Crystal & Space group & System & Theory & Remark & Result & observed \\
\hline
tetragonal Ir2LaSn2 & #139 & - & r²SCAN & - & bulk modulus B_0 122 GPa & - \\
BaTa4O6 & P4/mmm & - & revTPSS & doubtful: it includes the strain energy of another functional's geometry & formation energy -2.45 eV/atom & - \\
hexagonal Mg3Pd2Y & #191 & - & MACE-MPA-0 (machine-learned potential) & - & elastic stiffness c44 38.10 GPa; Poisson's ratio ν_H in the Hill approximation 0.292; polycrystalline longitudinal sound velocity 4.518 km/s; shear sound speed (polycrystalline) 2.447 km/s; Debye temperature from elastic constants 297.6 K & - \\
orthorhombic CoNbNi & #63 & - & HSE06 & - & formation energy 0.06 eV/atom & - \\
ScCrO4 & I41/amd & spins ferromagnetic & SCAN & - & magnetic moment 0.17 μ_B/atom & - \\
GaScAl2N4 & I-4m2 & - & SCAN & - & calculated minimum direct band gap 2.395 eV & - \\
cubic perovskite BaNbO3 & - & +1% biaxial strain in the (110) plane & PET-OMAD-S (machine-learned potential) & - & V/N 13.7 Å^3/atom & unstrained BaNbO3 (Pm-3m): volume = 13.18 Å³/atom (diffraction) \\
monoclinic niobium diarsenide & #12 & -2% biaxial strain in the (100) plane & r²SCAN & - & V/N 17.7 Å^3/atom & unstrained NbAs2 (C2/m): volume = 18.01 Å³/atom (295 K, diffraction) \\
monoclinic C3H6CrN2O6 & #11 & at 1 GPa & MN12-SX & - & calculated E_gap 2.87 eV & - \\
tetragonal Pb4S3Se2Sn & #139 & - & PBEsol & without LO-TO splitting & highest phonon wavenumber at q = 0 (without LO–TO splitting) 219 cm-1 & - \\
rhombohedral Al3In4Sb7 & #160 & +3% biaxial strain in the (0001) plane, other dimensions held & MACE-MPA-0 (machine-learned potential) & - & energy relative to the unstrained structure 18.00 meV per atom; direction-averaged in-plane stress σ_ip (positive for tension) 2.692 GPa & - \\
cubic carbon monoxide & #216 & - & HSE06 & - & calculated E_gap 0.00 eV & - \\
tetragonal CoInScTi & #99 & - & PET-OMat-S (machine-learned potential) & without LO-TO splitting & highest phonon wavenumber at q = 0 (without LO–TO splitting) 233 cm-1 & - \\
tetragonal AsGa5P2Sb2 & #119 & - & MS-PBEl & - & calculated E_gap 0.49 eV & - \\
rhombohedral BeMg3S2Se2 & #160 & - & OFR2 & - & reciprocal of the direction-averaged inverse hole effective mass 0.641 m₀ & - \\
CdMg2SSe2 & Imm2 & - & MACE-MPA-0 (machine-learned potential) & - & minimum optical phonon frequency ω_min at the Γ point (imaginary modes negative) 55.01 cm-1 & - \\
rhombohedral Ag3Br8Cu & #166 & at 4 GPa & r²SCAN & - & length of lattice vector a 9.185 Å; unit-cell parameter c 11.66 Å; density 6.003 g/cm^3; average nearest-neighbor distance 2.542 Å; shortest center-to-vertex distance in the Br coordination polyhedron 2.470 Å; distance from bromine to the furthest atom in its first coordination sphere 2.665 Å & - \\
tetragonal Au5NiSb & #123 & - & PBEsol & - & elastic stiffness c33 159.2 GPa; elastic stiffness c44 34.31 GPa; Poisson's ratio ν_H in the Hill approximation 0.403; polycrystalline longitudinal sound velocity 3.323 km/s & - \\
orthorhombic In5NiPd8 & #38 & - & MACE-MPA-0 (machine-learned potential) & - & modulus of rigidity (Hill average) 21.66 GPa; E_Hill 61.00 GPa; Poisson's ratio ν_H in the Hill approximation 0.408; polycrystalline longitudinal sound velocity 3.672 km/s; shear sound speed (polycrystalline) 1.445 km/s; Debye temperature from elastic constants 189.7 K & - \\
monoclinic gold(III) chloride & #14 & +3% shear strain between [001] and [010] & r2SCAN+D3(BJ) & - & average nearest-neighbor distance 2.283 Å; shortest center-to-vertex distance in the Au coordination polyhedron 2.256 Å; distance from gold to the furthest atom in its first coordination sphere 2.357 Å & - \\
Pb2Sn4CdHgTe8 & Fmmm & - & vdW-DF-C09 & doubtful: it includes the strain energy of another functional's geometry & formation energy -0.32 eV/atom & - \\
monoclinic Al2Se5 & #12 & at 4.5 GPa & r2SCAN+D3(BJ) & - & V/N 21.8 Å^3/atom & - \\
CaTa7O9 & P4/mmm & on the lattice of BaTa7O9 & LDA & - & electronic DOS in a window of about ±0.4 eV centered on the Fermi energy 0.241 states/eV per atom & - \\
zinc aluminate spinel & #227 & -0.5% uniaxial strain along [110] & HSE06 & - & electron effective mass 0.37 m₀ & - \\
hexagonal Co5Y & #191 & +2.25% shear strain between [11-20] and [1-100] & PBEsol & - & electronic DOS in a window of about ±0.2 eV centered on the Fermi energy 1.570 states/eV per atom; spin polarisation near the Fermi level -76.38 %; largest local magnetic moment (spin contribution) 1.469 μ_B; energy relative to the unstrained structure 0.990 meV per atom; shear stress 1.148 GPa & unstrained Co5Y (P6/mmm): ordered moment = 1.77 μB (for Co, polarized neutron diffraction) \\
In4GaScSb6 & Pmm2 & - & r²SCAN & - & density 5.265 g/cm^3; average nearest-neighbor distance 2.780 Å; length of lattice vector a 4.586 Å; unit-cell parameter b 13.84 Å; unit-cell parameter c 6.486 Å; mean distance between the antimony site and the 4 closest atoms 2.815 Å & - \\
LaIr2Al2 & I4/mmm & - & HSE06 & - & electronic DOS in a window of about ±0.2 eV centered on the Fermi energy 0.425 states/eV per atom; modulus of rigidity (Hill average) 67.52 GPa; E_Hill 170.9 GPa; elastic stiffness c11 237.4 GPa; elastic stiffness c12 92.34 GPa; elastic stiffness c13 68.30 GPa & - \\
C2H4FNS & P-1 & at 2 GPa & LDA & doubtful: this method may have relaxed the cell to another structure than the given one & V/N 8.9 Å^3/atom & - \\
orthorhombic CoPd2 & #71 & +2.25% biaxial strain in the (001) plane & r²SCAN & - & V/N 14.3 Å^3/atom & - \\
hexagonal GaInS3 & #194 & - & HSEsol & - & calculated E_gap 0.79 eV & GaInS3 (P61): band gap = 2.73 eV (imaging spectroscopic ellipsometry) \\
monoclinic Be3Cd5S7Te & #8 & - & r²SCAN & - & electron effective mass 0.22 m₀ & - \\
MoAsP & Pca21 & - & r²SCAN & - & length of lattice vector a 11.46 Å; unit-cell parameter b 6.482 Å; unit-cell parameter c 5.143 Å; density 7.017 g/cm^3; average nearest-neighbor distance 2.346 Å; shortest center-to-vertex distance in the P coordination polyhedron 2.192 Å & - \\